Simulation summary

Experimentally, Si (R-3) has a bulk modulus of 108 GPa (Si-XII (r8), pressure derivative fixed at 5, compression). With Tersoff (force field), we obtain for R8 Si (R-3) an incompressibility of 91 GPa.

With MACE-MPA-0+D3(BJ) (machine-learned potential), we obtain for ZnSnPBi (I212121) (remark: doubtful: it relaxed to a cell whose proportions differ from the given one's by over 8%) an incompressibility of 57 GPa.

Calculations on Co3NiAl4 intermetallic (R3) with PET-OMat-S (machine-learned potential) yield an incompressibility of 156 GPa.

With PET-MAD-S 1.6 (machine-learned potential), we obtain for HfZrNbN3 (hafnium zirconium niobium nitride) (I4mm) an incompressibility of 225 GPa.

Calculations on TiHfCN (Cm) with PET-OMAD-S (machine-learned potential) yield an incompressibility of 245 GPa.

With MACE-MPA-0 (machine-learned potential), we obtain for magnesium germanium nitride (R3m) an incompressibility of 123 GPa.

With SevenNet-l3i5 (machine-learned potential), we obtain for Sr2ZrSnO6 (strontium zirconium tin oxide) (Pmm2) an incompressibility of 134 GPa.

In experiments on CsPbBr3 (orthorhombic perovskite, Pnma), the bulk modulus is 17.5 GPa (300 K, high-pressure synchrotron powder XRD). With GGA-PBEsol, we obtain for caesium lead bromide (Pm-3m) (constrained to the CsPbI3 lattice) an incompressibility of 8 GPa.

Calculations on TiPtNi intermetallic (Imm2) with PET-OMat-S (machine-learned potential) yield an incompressibility of 188 GPa.

Calculations on Hf2Zr2Si3Ge (Pm) with SevenNet-l3i5 (machine-learned potential) yield an incompressibility of 127 GPa.

With GGA-PBEsol, we obtain for PbGe (P63mc) an incompressibility of 42 GPa.

With MACE-MPA-0 (machine-learned potential), we obtain for FeAg intermetallic (P4/mmm) an incompressibility of 131 GPa.